Simulation summary

r²SCAN run on orthorhombic BaSrHf2O6 (space group Imm2), at 5 GPa finished: lowest zone-center optical phonon frequency (negative if imaginary) = 21.19 1/cm, average electronic part of the relative permittivity = 4.227, long-wavelength index of refraction (isotropic average) = 2.056
PBE+U run on rhombohedral Li2V3SbO8 (space group R-3m) finished: formation enthalpy = -2.42 eV atom⁻¹
GGA-PBEsol run on rhombohedral MnSe (manganese(II) selenide) (space group R-3m), -2% biaxial strain in the (11-20) plane finished: mean atomic volume = 18.1 Å^3/atom [measured: unstrained MnSe (P63mc): volume 24.70 Å³/atom (diffraction)]
PBE+D3(BJ) run on t-selenium, -1% uniaxial strain along [0001] finished: computed smallest direct gap = 0.597 eV [measured: unstrained Se (P3221): smallest direct gap 1.95 eV (at an unstated temperature)]